{"formula": "Cd3Mg2S4Te", "sg": "I-4m2, No. 119", "xc": "PBEsol+U", "theoretical widest gap near the Fermi level [eV]": 0.776, "theoretical gap between filled and empty levels [eV]": 0.776}
{"formula": "F5PdRb3", "sg": "P4/mbm, No. 127", "case": "substitutional O impurity at the F site (next to 4 Rb), on 1 of 20 sublattice sites", "xc": "DFT-r2SCAN", "theoretical widest gap near the Fermi level [eV]": 1.130, "theoretical gap between filled and empty levels [eV]": 0.000}
{"formula": "Y2Sc2GaN5", "sg": "R-3m", "xc": "AM05", "theoretical widest gap near the Fermi level [eV]": 0.295, "theoretical gap between filled and empty levels [eV]": 0.295}
{"formula": "Cu2LiSbSe4", "sg": "I-42m, No. 121", "case": "substitutional Pb impurity at the Sb site, on 1 of 4 sublattice sites", "xc": "DFT-HSE06", "theoretical widest gap near the Fermi level [eV]": 0.795, "theoretical gap between filled and empty levels [eV]": 0.000}
{"formula": "O3TiV", "sg": "R-3, No. 148", "case": "substitutional Sn impurity at the Ti site, on 1 of 8 sublattice sites", "xc": "LC-ωPBE", "theoretical widest gap near the Fermi level [eV]": 7.485, "theoretical gap between filled and empty levels [eV]": 7.485, "net spin moment of the cell [μB]": 0.000, "largest spin moment on one atom [μB]": 2.382}
{"formula": "AuGaSe2", "sg": "Cc, No. 9", "case": "neutral missing Se atom (site 2 of 2), supercell of 32 atoms", "xc": "DSH", "theoretical widest gap near the Fermi level [eV]": 1.581, "theoretical gap between filled and empty levels [eV]": 1.581}
{"formula": "Al2As7Ga5", "sg": "Imm2, No. 44", "xc": "DFT-HSE06", "theoretical widest gap near the Fermi level [eV]": 1.730, "theoretical gap between filled and empty levels [eV]": 1.730}
{"formula": "PdRb2Se2", "sg": "Immm, No. 71", "case": "substitutional Ba impurity at the Rb site, on 1 of 16 sublattice sites", "xc": "AM05", "theoretical widest gap near the Fermi level [eV]": 0.716, "theoretical gap between filled and empty levels [eV]": 0.000}
{"formula": "rhombohedral BiAlO3", "sg": "R3c", "case": "Sc substituting for Bi, 1 in 8", "xc": "r2SCAN+rVV10", "theoretical widest gap near the Fermi level [eV]": 3.640, "theoretical gap between filled and empty levels [eV]": 3.640}
{"formula": "Ba2In2O5", "sg": "Ima2", "case": "Zn substituting for In (6-fold site), 1 in 8", "xc": "PBE0", "theoretical widest gap near the Fermi level [eV]": 1.769, "theoretical gap between filled and empty levels [eV]": 0.000, "experimental value": "Ba2In2O5 (Ima2): optical gap 2.94 eV (at an unstated temperature, by diffuse reflectance spectroscopy, on a polycrystal)"}
{"formula": "Ca2MgS3", "sg": "P-3m1", "case": "Sb substituting for Mg, 1 in 4", "xc": "PBEsol+D3(BJ)", "remark": "doubtful: the moment doesn't fit the electron count, so bands are partly filled on this k-mesh", "theoretical widest gap near the Fermi level [eV]": 1.776, "theoretical gap between filled and empty levels [eV]": 0.000}
{"formula": "post-perovskite MgGeO3", "sg": "Cmcm", "case": "Co substituting for Mg, 1 in 6", "xc": "DFT-HSE06", "theoretical widest gap near the Fermi level [eV]": 4.024, "theoretical gap between filled and empty levels [eV]": 4.024, "net spin moment of the cell [μB]": 3, "largest spin moment on one atom [μB]": 2.659, "experimental value": "undoped MgGeO3 (Pbca): optical gap 5.68 eV (polycrystal, 295 K, diffuse reflectance)"}
{"formula": "Sr2Nb2O7 (strontium pyroniobate)", "sg": "C2/m, No. 12", "case": "neutral missing Sr atom, supercell of 33 atoms", "xc": "DFT-PBEsol", "theoretical widest gap near the Fermi level [eV]": 3.773, "theoretical gap between filled and empty levels [eV]": 0.174, "experimental value": "undoped Sr2Nb2O7 (layered perovskite, Cmc21): band gap 3.9 eV"}
{"formula": "Cd2MgSeTe2", "sg": "Imm2, No. 44", "case": "substitutional Al impurity at the Cd site (next to 2 Se and 2 Te), on 1 of 10 sublattice sites", "xc": "DFT-HSE06", "theoretical widest gap near the Fermi level [eV]": 1.685, "theoretical gap between filled and empty levels [eV]": 0.000}
{"formula": "SiO2 (silicon(IV) oxide)", "sg": "I-42d, No. 122", "case": "substitutional Bi impurity at the Si site, on 1 of 16 sublattice sites", "xc": "DD-RSH-CAM", "remark": "doubtful", "theoretical widest gap near the Fermi level [eV]": 4.809, "experimental value": "undoped SiO2 (amorphous, fused silica): band gap 8.9 eV"}
{"formula": "O8Ti3Zn2", "sg": "C2/m, No. 12", "xc": "DFT-HSE06", "theoretical widest gap near the Fermi level [eV]": 4.031, "theoretical gap between filled and empty levels [eV]": 4.031}
{"formula": "GeSe4Sn3", "sg": "Pmn21, No. 31", "case": "substitutional As impurity at the Se site (site 2 of 3), on 1 of 16 sublattice sites", "xc": "DFT-HSE06", "theoretical widest gap near the Fermi level [eV]": 0.423, "theoretical gap between filled and empty levels [eV]": 0.000}
{"formula": "Ga7P2Sb5", "sg": "Cm, No. 8", "case": "neutral Sb antisite on the P site (site 1 of 2), supercell of 42 atoms", "xc": "B3LYP", "theoretical widest gap near the Fermi level [eV]": 0.229, "theoretical gap between filled and empty levels [eV]": 0.229}
{"formula": "Al2In3N5", "sg": "R-3m, No. 166", "case": "neutral missing In atom (site 2 of 2), supercell of 40 atoms", "xc": "DD-r2SCANH", "theoretical widest gap near the Fermi level [eV]": 2.053, "theoretical gap between filled and empty levels [eV]": 0.000, "net spin moment of the cell [μB]": 3, "largest spin moment on one atom [μB]": 0.187, "experimental value": "Al0.40In0.60N (alloy, P63mc): optical gap 2.3 eV (film, 298 K, apparent gap, high residual carrier concentration, optical transmittance)"}
{"formula": "Cu2CdGeSe4 (copper cadmium germanium selenide)", "sg": "Pc, No. 7", "case": "substitutional Ag impurity at the Cd site, on 1 of 4 sublattice sites", "xc": "DFT-r2SCAN", "theoretical widest gap near the Fermi level [eV]": 0.220, "theoretical gap between filled and empty levels [eV]": 0.000, "experimental value": "undoped Cu2CdGeSe4 (α, stannite type, I-42m): band gap 1.29 eV"}
{"formula": "Al4Ga3InP8", "sg": "R3m, No. 160", "case": "neutral Ga antisite on the Al site (site 1 of 4), supercell of 48 atoms", "xc": "DFT-HSE06", "theoretical widest gap near the Fermi level [eV]": 1.881, "theoretical gap between filled and empty levels [eV]": 1.881}
{"formula": "MgZn2O3", "sg": "P3m1", "case": "Ag substituting for Zn (site 4 of 4), 1 in 16", "xc": "PBE0", "theoretical widest gap near the Fermi level [eV]": 1.738, "theoretical gap between filled and empty levels [eV]": 0.000, "net spin moment of the cell [μB]": 1, "largest spin moment on one atom [μB]": 0.276, "experimental value": "MgZn2O3 (alloy, P63mc): band gap 3.99 eV (film, optical transmission)"}
{"formula": "high-temperature hexagonal barium aluminum oxide", "case": "substitutional Br impurity at the O site (5-fold site), 12.5% Br-doped", "xc": "DFT-HSE06", "theoretical widest gap near the Fermi level [eV]": 2.877, "theoretical gap between filled and empty levels [eV]": 1.436, "net spin moment of the cell [μB]": 1, "largest spin moment on one atom [μB]": 0.068, "experimental value": "undoped BaAl2O4 (P63): band gap 5.8 eV (approximate)"}
{"formula": "KCNS", "sg": "Pbcm", "case": "neutral K vacancy, 32-atom cell", "xc": "DFT-PBEsol", "remark": "doubtful: the moment doesn't fit the electron count, so bands are partly filled on this k-mesh", "theoretical widest gap near the Fermi level [eV]": 3.847, "theoretical gap between filled and empty levels [eV]": 0.000}